Task: estimate the PBEsol result for MgAg$_{2}$In (space group #225).
Answer: calculated density 8.052 g/cm^3, mean distance to the closest neighbouring atom 2.875 Å, length of lattice vector a 6.640 Å and average of the 8 shortest interatomic distances from the In site 2.875 Å

Q: What does PBEsol give for NbWMoNi (space group #216)?
A: The calculated density is 12.09 g/cm^3, the mean distance to the closest neighbouring atom is 2.680 Å, the length of lattice vector a is 6.189 Å and the average of the 8 shortest interatomic distances from the Nb site is 2.680 Å.

As measured, unstrained CdTe (F-43m) has a density of 5.85 g/cm³ (polycrystal, hot-pressed).
Task: estimate the PBEsol result for zinc-blende CdTe (space group F-43m) (+2.4% biaxial strain in the (001) plane).
Answer: calculated density 5.722 g/cm^3, mean distance to the closest neighbouring atom 2.830 Å, shortest bond length from Te to its first coordination sphere 2.830 Å, longest Te–neighbour distance in the first coordination sphere 2.830 Å and perpendicular strain ε$_{⊥}$ along the (001) normal -3.312 %

In experiments on SnO2 (tetragonal, P42/mnm), the density is 7 g/cm³.
Q: What does PBEsol give for anatase-type SnO$_{2}$?
A: The calculated density is 6.050 g/cm^3, the mean distance to the closest neighbouring atom is 2.065 Å, the length of lattice vector a is 4.015 Å, the unit cell dimension c is 10.26 Å and the average of the 6 shortest interatomic distances from the Sn site is 2.071 Å.

Task: estimate the PBEsol result for MgCdSe$_{2}$ (space group #166).
Answer: calculated density 5.718 g/cm^3, mean distance to the closest neighbouring atom 2.760 Å, length of lattice vector a 3.929 Å, unit cell dimension c 19.20 Å and average of the 6 shortest interatomic distances from the Cd site 2.809 Å

Experiment gives unstrained InP (cubic, F-43m) a density of 4.79 g/cm³.
Task: estimate the PBEsol result for InP (uniaxial strain ∥ [110]: +2.4%).
Answer: calculated density 4.731 g/cm^3, mean distance to the closest neighbouring atom 2.545 Å, shortest bond length from P to its first coordination sphere 2.545 Å, longest P–neighbour distance in the first coordination sphere 2.560 Å and mean lateral strain ε$_{lat}$ -0.683 %

Task: estimate the r2SCAN result for IrSe$_{2}$ (space group #136).
Answer: calculated density 9.309 g/cm^3, mean distance to the closest neighbouring atom 2.462 Å, length of lattice vector a 5.658 Å, unit cell dimension c 3.902 Å and average of the 3 shortest interatomic distances from the Se site 2.477 Å

As measured, SrMg2Sb2 (P-3m1) has a density of 4.2 g/cm³ (Al2CaSi2 type, X-ray density) and a = 4.701, c = 7.822 Å (polycrystal, powder X-ray diffraction).
Task: estimate the PBEsol result for SrMg$_{2}$Sb$_{2}$ (space group #164).
Answer: calculated density 4.246 g/cm^3, mean distance to the closest neighbouring atom 2.962 Å, length of lattice vector a 4.701 Å, unit cell dimension c 7.759 Å and average of the 6 shortest interatomic distances from the Sr site 3.354 Å